Simulation summary

## orthorhombic BaI2 in Pnma
r2SCAN+D3(BJ) results
ΔE (vs. P-62m phase): -2.03 meV atom⁻¹

## Ba2HgZnO4 in #123
optB88-vdW results
remark: doubtful: it includes the strain energy of another functional's geometry
formation energy from the elements: -2.20 eV/atom

## In3GaPAs3 in #25
MACE-MPA-0 (machine-learned potential) results
formation energy from the elements: -0.26 eV/atom

## ordered Mg0.5Zn0.5S in #123
DFT (LDA) results
formation energy from the elements: -1.17 eV/atom

## Sr2PdO3 in #71, (001) in-plane biaxial strain of +1.2%
PET-OMat-S (machine-learned potential) results
remark: without LO-TO splitting
highest-frequency Γ mode without LO–TO splitting: 542 cm⁻¹

## EuMg2Bi2 in #164, (0001) in-plane biaxial strain of +0.8%
DFT (PBEsol) results
magnetic moment: 1.40 μB per atom
experiment: unstrained EuMg2Bi2 (trigonal CaAl2Si2-type, P-3m1): saturation moment per atom = 1.36 μB (single crystal, 2 K, SQUID magnetometry)

## SnMoS4 in #187
optB88-vdW results
remark: doubtful: the gap is so narrow that the bands may be crossed or inverted
theoretical bandgap energy: 0.10 eV

## Zr3TiSi4 in Pm, -1% uniaxial strain along [010]
DFT (r2SCAN) results
average DOS within approximately ±0.2 eV of the Fermi level: 0.265 states/eV per atom
E_strained − E_unstrained: 1.146 meV atom⁻¹
applied uniaxial stress (σ > 0 for tension): -2.074 GPa

## AgAl in #187, +2% (0001) biaxial strain, out-of-plane dimension fixed
DFT (PBE) results
average DOS within approximately ±0.2 eV of the Fermi level: 0.262 states/eV per atom
⟨v_F⟩: 9.831 10⁵ m/s

## HfZrTi2O8 in #8
RPBE results
remark: doubtful: it includes the strain energy of another functional's geometry
formation energy from the elements: -3.10 eV/atom

## trigonal Te in #152, (0001) in-plane biaxial strain of +2%
MACE-MPA-0+D3(BJ) (machine-learned potential) results
remark: doubtful: it relaxed to a cell whose proportions differ from the given one's by over 8%; without LO-TO splitting
highest-frequency Γ mode without LO–TO splitting: 95 cm⁻¹
experiment: unstrained Te (crystalline tellurium, P3121): highest zone-centre phonon = 142 cm⁻¹ (Raman scattering)

## Zr3Ag3Zn2 in Pmm2
DFT (PBEsol) results
theoretical bandgap energy: 0.00 eV

## CoNiP2 in #123
MACE-MPA-0 (machine-learned potential) results
remark: without LO-TO splitting
highest-frequency Γ mode without LO–TO splitting: 283 cm⁻¹

## ordered AlP0.25As0.75 in #38
PET-MAD-S 1.6 (machine-learned potential) results
lowest optical phonon frequency at Γ (imaginary shown as negative): 75.91 cm⁻¹

## antifluorite Rb2Se, (110) in-plane biaxial strain of +2.4%
r2SCAN+D3(BJ)-ATM results
lowest optical phonon frequency at Γ (imaginary shown as negative): 74.75 cm⁻¹
average high-frequency dielectric constant: 3.100
n_∞ (orientational average): 1.761

## FeCo2CSn in #123, +1.5% (001) biaxial strain, out-of-plane dimension fixed
WC results
average DOS within approximately ±0.2 eV of the Fermi level: 0.829 states/eV per atom
spin polarization around the Fermi energy: 1.50 %
maximum local spin moment: 1.149 μB